trigonal F3 Li1 Mn1 (P3c1, No. 158) was studied in r2SCAN+U, where its mean atomic volume equals 11.4 Å3/atom.
hexagonal Al3 Be1 Zr2 (P63/mmc, No. 194) was studied in linear response in r2SCAN, where its λ equals 0.17.
Within r2SCAN+rVV10, orthorhombic Ge3 Li1 Sr2 (Fddd, No. 70) is found to have a shear modulus μ of 36 GPa and a Young's modulus E of 85 GPa.
rhombohedral O2 Ti1 (R-3, No. 148) was studied in HSE06+D3, where its mean atomic volume equals 12.0 Å3/atom. Experimentally, O2 Ti1 (P42/mnm) has a volume of 10.41 Å³/atom (diffraction).
Within DFT (r2SCAN), Mg4Al11Ge4BN20 (P1) is found to have a static εr of 8.8.
Within r2SCAN+rVV10, BiP (R3m) is found to have an enthalpy of formation of 0.06 eV/atom.
Within r2SCAN+rVV10, rhombohedral Ag3 Cd5 Ga9 Te20 (R3, No. 146) is found to have a bulk modulus B0 of 23 GPa.
delafossite CuGaO2 (R-3m, No. 166) (temperature: 300) was studied in Boltzmann equation in r2SCAN, where its lattice thermal conductivity (κxx + κyy + κzz)/3 at room temperature in r2SCAN equals 29.8 W/m-K, its lattice thermal conductivity along the least conductive direction at room temperature (BTE, r2SCAN) equals 23.40 W/m-K, its max-to-min anisotropy ratio of the phonon thermal conductivity at room temperature from r²SCAN BTE calculations equals 1.83, its average relative linewidth ⟨Γ/ω⟩ at room temperature from the r2SCAN phonon Boltzmann equation equals 1.81 % and its proportion of κL due to wave-like phonon tunnelling at room temperature (Boltzmann equation, r2SCAN) equals 0.47 %.
triclinic Bi3 In1 O16 Ta4 (P1, No. 1) was studied in hybrid DFT (HSE06), where its mean atomic volume equals 13.2 Å3/atom.
monoclinic Rb3 S3 Sc1 Se3 Y2 (Cm, No. 8) was studied in DFT (r2SCAN), where its bulk modulus B0 equals 44 GPa.
monoclinic Cs1 Ga1 P2 (P21/c, No. 14) was studied in r2SCAN's bands fitted to HSE06's (with spin-orbit coupling), where its input bandgap (HSE06+SOC) equals 2.53 eV.
triclinic Ga1 Hf3 O16 Ta1 Zr3 (P1, No. 1) was studied in DFT (r2SCAN), where its magnetic moment per atom equals 0.00 μB per atom.
hexagonal Cs2 Mo3 Te6 W3 (P-6, No. 174) (temperature: 300) was studied in Boltzmann equation in r2SCAN+rVV10, where its average κ_lat (r2SCAN+vdW, 300 K) equals 2.11 W/m-K, its lattice thermal conductivity along the least conductive direction at room temperature (BTE, r2SCAN) equals 0.58 W/m-K, its max-to-min anisotropy ratio of the phonon thermal conductivity at room temperature from r²SCAN BTE calculations equals 8.85, its average relative linewidth ⟨Γ/ω⟩ at room temperature from the r2SCAN phonon Boltzmann equation equals 1.35 % and its proportion of κL due to wave-like phonon tunnelling at room temperature (Boltzmann equation, r2SCAN) equals 2.66 %.
Within r2SCAN+rVV10, rhombohedral Hg3 Mo8 Se16 (R3m, No. 160) is found to have a density of 7.26 g/cm³, an E_hull (compound itself excluded from the hull) of 22 meV per atom and a cohesion energy of 4.11 eV/atom.
Within DFT (r2SCAN), orthorhombic O2 Rb2 (Immm, No. 71) is found to have a density of 3.80 g/cm³, an E_hull (compound itself excluded from the hull) of -94 meV per atom and a cohesion energy of 2.91 eV/atom. Experimentally, it has a density of 3.65 g/cm³ (orthorhombic).
orthorhombic C1 N1 Ta1 W1 (Pmm2, No. 25) was studied in DFT (r2SCAN), where its shear modulus μ equals 273 GPa and its Young's modulus E equals 661 GPa.